DFT results

[DFT-r2SCAN] corundum-type Ir2O3, non-spin-polarized: computed smallest direct band-gap energy Eg,dir = 1.46 eV
[DFT-HSE06] Rb2K3Ag4TbCu4F32 in No. 75 (remark: 4f levels left out): computed smallest direct band-gap energy Eg,dir = 3.66 eV
[r2SCAN+rVV10] Ga2TiS5 in No. 164: computed smallest direct band-gap energy Eg,dir = 0.75 eV
[DFT-r2SCAN] LaYTiO5 in No. 62: computed smallest direct band-gap energy Eg,dir = 3.23 eV
[DFT-r2SCAN] Y2MoN4 in Pnma: computed smallest direct band-gap energy Eg,dir = 2.40 eV
[DFT-HSE06] Ga2GeSi2Te3 in No. 160: computed smallest direct band-gap energy Eg,dir = 1.17 eV, bandgap calculated with spin–orbit coupling (SOC) = 0.52 eV
[DFT-r2SCAN] Y2ZnRuO6 in No. 73: computed smallest direct band-gap energy Eg,dir = 0.87 eV
[r2SCAN+U] BaCo2RuO5 in P1: computed smallest direct band-gap energy Eg,dir = 0.51 eV
[HSE06+D3] BTe2O4F3 in No. 7: computed smallest direct band-gap energy Eg,dir = 5.08 eV, mass per unit volume = 4.51 g/cm³, energy relative to the most stable decomposition products = 13 meV atom⁻¹
[r2SCAN+U] ZnFeInO4 in No. 14: computed smallest direct band-gap energy Eg,dir = 2.10 eV
[DFT-r2SCAN] Y3CuTe5 in No. 55: computed smallest direct band-gap energy Eg,dir = 0.43 eV
[r2SCAN+U] NaFeGa4O8 in Cm: computed smallest direct band-gap energy Eg,dir = 2.31 eV
[r2SCANh] AgBI4 in No. 82: computed smallest direct band-gap energy Eg,dir = 4.05 eV, mass per unit volume = 4.64 g/cm³, energy relative to the most stable decomposition products = 7 meV atom⁻¹
[DFT-r2SCAN] La2AlN3 in No. 36, non-spin-polarized: computed smallest direct band-gap energy Eg,dir = 1.96 eV
[DFT-r2SCAN] Sr2ZnSiS5 in No. 14: computed smallest direct band-gap energy Eg,dir = 3.02 eV
[DFT-HSE06] CuNi2O3 in No. 40: computed smallest direct band-gap energy Eg,dir = 3.03 eV, mass per unit volume = 6.75 g/cm³, energy relative to the most stable decomposition products = 41 meV atom⁻¹
[DFT-r2SCAN] Lu2Zn2O5 in No. 122: computed smallest direct band-gap energy Eg,dir = 2.19 eV
[DFT-HSE06] Cs2TeI4Cl2 in No. 12: computed smallest direct band-gap energy Eg,dir = 2.50 eV
[r2SCAN+U] FeTiB2O6 in P-1: computed smallest direct band-gap energy Eg,dir = 1.63 eV
[DFT-HSE06] InGaS3 in No. 36: computed smallest direct band-gap energy Eg,dir = 2.91 eV [lab value: InGaS3 (P61): band gap 2.73 eV (imaging spectroscopic ellipsometry)]
[DFT-r2SCAN] HfGe2N4 in No. 12: computed smallest direct band-gap energy Eg,dir = 2.09 eV
[r2SCAN+U] O1-CoO2: computed smallest direct band-gap energy Eg,dir = 1.78 eV
[DFT-HSE06] Mo2O3 in No. 167: computed smallest direct band-gap energy Eg,dir = 0.39 eV, mass per unit volume = 7.42 g/cm³
[HSEsol] Cs2LiNbSe4 in No. 5: computed smallest direct band-gap energy Eg,dir = 2.72 eV, bandgap calculated with spin–orbit coupling (SOC) = 2.71 eV, mass per unit volume = 4.12 g/cm³, energy relative to the most stable decomposition products = 8 meV atom⁻¹
[DFT-r2SCAN] TaO2 in No. 165, non-spin-polarized: computed smallest direct band-gap energy Eg,dir = 1.19 eV [lab value: TaO2 (P42/mnm): band gap 0.3 eV (film, spectroscopic ellipsometry)]
[DFT-HSE06] KLaReTcO6 in C2/m: computed smallest direct band-gap energy Eg,dir = 2.09 eV, mass per unit volume = 7.48 g/cm³, energy relative to the most stable decomposition products = 47 meV atom⁻¹
[r2SCAN+U] TaWO5 in No. 11: computed smallest direct band-gap energy Eg,dir = 1.28 eV
[r2SCAN+U] TiSi2O5 in P1: computed smallest direct band-gap energy Eg,dir = 0.38 eV
[DFT-HSE06] rock salt NiO: computed smallest direct band-gap energy Eg,dir = 5.02 eV [lab value: NiO (R-3m): band gap 3.5 eV (4 K, optical reflectivity)]
[DFT-HSE06] Mn2TiO6 in No. 136: computed smallest direct band-gap energy Eg,dir = 1.95 eV, mass per unit volume = 4.93 g/cm³, energy relative to the most stable decomposition products = 24 meV atom⁻¹
[r2SCAN+rVV10] Y2PtO5 in Pbam: computed smallest direct band-gap energy Eg,dir = 2.07 eV
[DFT-HSE06] Fe6Ta4O19 in No. 162: computed smallest direct band-gap energy Eg,dir = 3.65 eV, mass per unit volume = 5.27 g/cm³, energy relative to the most stable decomposition products = 158 meV atom⁻¹